[DFT (PBE)] AlGaInP3 (space group P3m1): computed minimum vertical band gap = 0.893 eV
[B3LYP] CaNaAsO4 (space group Pnma), +1.5% biaxial strain in the (001) plane: computed minimum vertical band gap = 5.668 eV
[DFT (PBEsol)] B2 ZnAu: bulk elastic modulus = 146 GPa [measured: bulk modulus 122 GPa (neutron scattering in a pressure cell)]
[DFT (PBE)] NbLiO3 (space group R-3), R3 order with 57% unlike pairs (remark: doubtful: it includes the strain energy of another functional's geometry): total energy with respect to the R3c-ordered phase = 111.0 meV/atom
[DFT (PBE)] InAg2Mg (space group Fm-3m) (remark: without LO-TO splitting): highest-frequency Γ mode without LO–TO splitting = 188 cm-1
[DFT (PBEsol)] Mo2WTaP4 (space group P3m1): cell volume per atom = 16 Å³/atom
[PET-MAD-S 1.6 (machine-learned potential)] Zn3S2Se (space group P3m1), -1.5% biaxial strain in the (0001) plane: energy relative to the unstrained structure = 4.291 meV/atom, mean in-plane stress σ∥ (positive = tensile) = -2.252 GPa
[DFT (PBE)] BiSb3Se2Te4, 2D sheet: formation energy per atom = -0.2 eV/atom